Simulation summary

* θ-Al$_2$O$_3$: DFT (PBEsol) formation energy from the elements -3.11 eV atom⁻¹ [experimental value: Al2O3 (R-3c): formation enthalpy = -1675 kJ/mol (298.15 K)]
* Li16Nb2N8O [R-3], Pb substituting for Li (next to 5 Li and 4 N), 1 in 16: DFT (PBE) average distance from the dopant site to its 9 nearest neighbors 2.915 angstrom, ΔV/V (per-atom volumes) 23.38 %
* Bi1 Ge1 Sb1 Se4 [No. 160]: HSE06@PBE calculated max. energy gap near E$_F$ 0.455 eV, calculated gap between the highest occupied and lowest unoccupied levels 0.455 eV
* ordered Hf$_{0.5}$Zr$_{0.5}$S$_2$ [No. 12], 2D form, 2 ML: PBE+D3(BJ) VBM depth below vacuum 6.35 eV
* ordered AlP$_{0.6}$As$_{0.4}$ [No. 160], (11$\bar{2}$0)-oriented surface, d$_{slab}$ = 5.9 Å: DFT (PBE) (remark: doubtful: it includes the strain energy of another functional's geometry) surface energy per unit area 0.86 J/m^2
* La3 Sn7 [No. 65]: DFT (PBEsol) near-Fermi-level density of states (DOS, window half-width ≈ 0.4 eV) 0.543 states/eV per atom
* Ti3Ni4 [R-3], Cu substituting for Ni (12-fold site), 1 in 16: DFT (PBE) lattice parameter a 11.28 angstrom, length of lattice vector c 5.059 angstrom, average distance from the dopant site to its 12 nearest neighbors 2.686 angstrom, ΔV/V (per-atom volumes) 0.496 %
* As3 Mg2 Sn2 [No. 160], neutral V$_\text{Sn}$ (3-fold site), calculated in a cell of 28 atoms: DFT (PBE) near-Fermi-level density of states (DOS, window half-width ≈ 0.4 eV) 0.348 states/eV per atom
* PtBi2 [P31m]: r²SCAN+SOC near-Fermi-level density of states (DOS, window half-width ≈ 0.4 eV) 0.359 states/eV per atom
* Al3 Cu1 Ti1 [No. 156], (11$\bar{2}$0)-oriented surface, d$_{slab}$ = 6.2 Å: DFT (PBE) near-Fermi-level density of states (DOS, window half-width ≈ 0.2 eV) 0.782 states/eV per atom
* delta′-Ti2N [I41/amd], (110) surface, 5.8 Å film: DFT (PBEsol) near-Fermi-level density of states (DOS, window half-width ≈ 0.2 eV) 0.996 states/eV per atom
* VPO5 [C2/m]: DFT (PBEsol) V/N 11.8 A^3/atom [experimental value: VPO5 (Pnma): volume = 11.87 Å³/atom (diffraction)]
* As1 Ga1 In1 P1 [No. 156], (11$\bar{2}$0)-oriented surface, d$_{slab}$ = 6.2 Å: DFT (PBEsol) (remark: doubtful: it includes the strain energy of another functional's geometry) surface energy per unit area 0.63 J/m^2
* Ag3 In1, (10$\bar{1}$0)-oriented slab, ~8 Å thick: r2SCAN meta-GGA (remark: doubtful) near-Fermi-level density of states (DOS, window half-width ≈ 0.2 eV) 0.306 states/eV per atom
* TaV [Cmmm], (100) surface, 6.4 Å film: DFT (PBE) E$_{vac}$ − E$_F$ 3.78 eV
* HfSnSi2O8 [I-4m2]: MACE-MPA-0 (machine-learned potential) formation energy from the elements -2.79 eV atom⁻¹